{"formula": "CuNi3Sn2", "sg": "Immm", "xc": "DFT (PBE)", "volume [Å³/atom]": 14.9}
{"formula": "RhCo", "sg": "P63/mmc", "xc": "MACE-MPA-0 (machine-learned potential)", "volume [Å³/atom]": 12.9}
{"formula": "Ta2AsP", "sg": "Pc", "xc": "DFT (PBEsol)", "volume [Å³/atom]": 16.3}
{"formula": "ScGaAl6N8", "sg": "P1", "xc": "DFT-LDA", "volume [Å³/atom]": 10.8}
{"formula": "Sb4STe5", "sg": "P-1", "xc": "PBE+D3(BJ)", "volume [Å³/atom]": 30.1}
{"formula": "Ge3CSi12", "sg": "R3", "xc": "GFN1-xTB (tight binding)", "volume [Å³/atom]": 19.0}
{"formula": "RuCoPt3Al5", "sg": "Amm2", "xc": "PET-OMat-S (machine-learned potential)", "volume [Å³/atom]": 13.8}
{"formula": "Mg3CdHg2Zn2Te8", "sg": "C2", "xc": "PBEsol+D3(BJ)", "volume [Å³/atom]": 30.9}
{"formula": "PdNi", "sg": "R-3m", "xc": "DFT-LDA", "volume [Å³/atom]": 12.4}
{"formula": "Pt2RuNiSi4", "sg": "Pm", "xc": "SevenNet-0 (machine-learned potential)", "volume [Å³/atom]": 14.1}
{"formula": "B1 cesium fluoride", "xc": "DFT (PBEsol)", "volume [Å³/atom]": 26.4, "observed": "volume = 27.11 Å³/atom (diffraction)"}
{"formula": "Zr2TiS3Se3", "sg": "R3", "xc": "PBE+D3(BJ)", "volume [Å³/atom]": 21.9}
{"formula": "MnBiRu2O6", "sg": "R3", "xc": "DFT (PBEsol)", "volume [Å³/atom]": 11.3}
{"formula": "r-boron nitride", "sg": "R3m", "xc": "r²SCAN+rVV10", "volume [Å³/atom]": 8.7, "observed": "BN (F-43m): volume = 5.91 Å³/atom (diffraction)"}
{"formula": "FeCoNi", "sg": "P3m1", "xc": "EAM (force field)", "volume [Å³/atom]": 11.3}
{"formula": "1T-titanium ditelluride", "sg": "P-3m1", "xc": "DFT-LDA", "volume [Å³/atom]": 25.2, "observed": "volume = 26.76 Å³/atom (diffraction)"}
{"formula": "TiMo", "sg": "Cmmm", "xc": "DFT (PBEsol)", "volume [Å³/atom]": 15.4}
{"formula": "CdZrNi2In", "sg": "Cmmm", "xc": "DFT (PBEsol)", "volume [Å³/atom]": 16.6}
{"formula": "Na2ZnGeO4", "sg": "C2/m", "xc": "DFT-LDA", "volume [Å³/atom]": 10.0, "observed": "Na2ZnGeO4 (Pc): volume = 13.26 Å³/atom (diffraction)"}
{"formula": "trigonal Se", "sg": "P3121", "xc": "vdW-DF2", "volume [Å³/atom]": 29.5, "observed": "volume = 27.10 Å³/atom (diffraction)"}
{"formula": "LiAg3", "sg": "P63/mmc", "xc": "PET-MAD-S 1.6 (machine-learned potential)", "volume [Å³/atom]": 16.7}
{"formula": "MgY2C2", "sg": "P-6m2", "xc": "PET-OMat-S (machine-learned potential)", "volume [Å³/atom]": 18.5}
{"formula": "GaAlO3", "sg": "R3m", "xc": "SevenNet-0+D3(BJ) (machine-learned potential)", "remark": "doubtful: it relaxed to a cell whose proportions differ from the given one's by over 8%", "volume [Å³/atom]": 9.8}
{"formula": "Ta2O5 (tantalum pentoxide)", "sg": "Pbam", "xc": "DFT (PBE)", "volume [Å³/atom]": 18.0, "observed": "Ta2O5 (Pmmm): volume = 12.73 Å³/atom (diffraction)"}